DFT results

Task: estimate the SevenNet-0 (machine-learned potential) result for YZrPb (P4/nmm).
Answer: Hill-averaged shear modulus G_H 11.81 GPa, VRH Young's modulus 33.58 GPa, C11 79.21 GPa, C12 75.19 GPa, C13 60.22 GPa and C33 90.76 GPa

Experiment gives PbTiO3 (P4mm) a volume of 12.68 Å³/atom (298 K, diffraction).
Task: estimate the PET-OMAD-S+D3(BJ) (machine-learned potential) result for tetragonal PbTiO3 (remark: doubtful: it relaxed to a cell whose proportions differ from the given one's by over 8%).
Answer: atomic volume 12.1 A^3/atom

Task: estimate the DFT-r2SCAN result for TiNiCuAl (#216).
Answer: a 5.911 Å, calculated density 6.338 g/cm^3 and mean nearest-neighbor separation 2.560 Å

Task: estimate the DFT-r2SCAN result for Ag5Sn (#189).
Answer: near-Fermi-level density of states (DOS, window half-width ≈ 0.2 eV) 0.310 states/eV per atom

Q: What does DFT-HSE06 give for ScNb2B6 (P6/mmm)?
A: The near-Fermi-level density of states (DOS, window half-width ≈ 0.2 eV) is 0.180 states/eV per atom, the Hill-averaged shear modulus G_H is 247.1 GPa, the VRH Young's modulus is 570.7 GPa, the C11 is 631.5 GPa, the C12 is 84.15 GPa and the C13 is 148.0 GPa.

Task: estimate the PBEsol+DMFT result for TaNi5 (#216).
Answer: highest long-lived on-site d-electron moment in the paramagnetic (PM) phase 0.146 Bohr magnetons, max. instantaneous d moment 1.032 Bohr magnetons and ratio of the quasiparticle effective mass to the band mass 1.518

Q: What does TPSS give for cubic perovskite BaMoO3?
A: The near-Fermi-level density of states (DOS, window half-width ≈ 0.2 eV) is 0.386 states/eV per atom.

Q: What does DFT-HSE06 give for Cd4ZnSe2Te3 (#160)?
A: The calculated VBM–CBM gap is 1.11 eV.

Task: estimate the PET-MAD-S 1.6 (machine-learned potential) result for MgZnRb2F6 (Fm-3m).
Answer: E_form -3.20 eV atom⁻¹

Task: estimate the DFT-PBEsol result for In3Ga2P5 (Imm2).
Answer: calculated smallest direct gap 0.853 eV

Q: What does BEEF-vdW give for Hf4Zr (I4/m)?
A: The near-Fermi-level density of states (DOS, window half-width ≈ 0.2 eV) is 1.481 states/eV per atom.

Q: What does DFT-r2SCAN give for α-NaFeO2-type SrHfN2 (+2% biaxial strain in the (0001) plane, other dimensions held)?
A: The calculated VBM–CBM gap is 0.75 eV.